Simulation summary

Formula	Symmetry	System	Functional	Remark	Result	lab value
AlB3N4	R3m	-	PBEsol	-	calculated maximum gap around the Fermi energy 2.709 eV; calculated energy gap between occupied and unoccupied states 2.709 eV	-
sillimanite (Al₂SiO₅)	-	-	HISS	-	calculated maximum gap around the Fermi energy 8.252 eV; calculated energy gap between occupied and unoccupied states 8.252 eV	band gap = 9.1 eV (single crystal, XPS valence edge plus core-level electron energy loss onset)
BVO	C2, No. 5	Pb(Bi), 1 in 4	HSE06	-	calculated maximum gap around the Fermi energy 2.326 eV; calculated energy gap between occupied and unoccupied states 1.271 eV; total spin magnetic moment of the cell 1 Bohr magnetons; largest atomic spin magnetic moment 0.195 Bohr magnetons	-
strontium tin hafnium oxide SrSnHf₂O₆	R3, No. 146	neutral V(O) (next to 2 Hf and 1 Sn), 30-atom cell	HSE06	-	calculated maximum gap around the Fermi energy 1.819 eV; calculated energy gap between occupied and unoccupied states 1.819 eV	-
RuSi₄P₄	P1, No. 1	Sn(Si) (site 2 of 4), 1 in 16	r2SCAN+rVV10	doubtful: the cell isn't fully relaxed	calculated maximum gap around the Fermi energy 1.599 eV; calculated energy gap between occupied and unoccupied states 1.599 eV	undoped RuSi4P4 (P1): optical gap = 1.9 eV (at an unstated temperature, by diffuse reflectance)
Al₃BP₂As₂	Pmm2, No. 25	Se(P) (next to 4 Al), 1 in 18	HSE06	-	calculated maximum gap around the Fermi energy 1.342 eV; calculated energy gap between occupied and unoccupied states 0.000 eV	-
Al11RhO18	Cm	close pair	r2SCAN+rVV10	-	calculated maximum gap around the Fermi energy 2.718 eV; calculated energy gap between occupied and unoccupied states 2.718 eV	-
intermetallic LiBaBi	P6₃/mmc, No. 194	-	HISS	-	calculated maximum gap around the Fermi energy 1.309 eV; calculated energy gap between occupied and unoccupied states 1.309 eV	-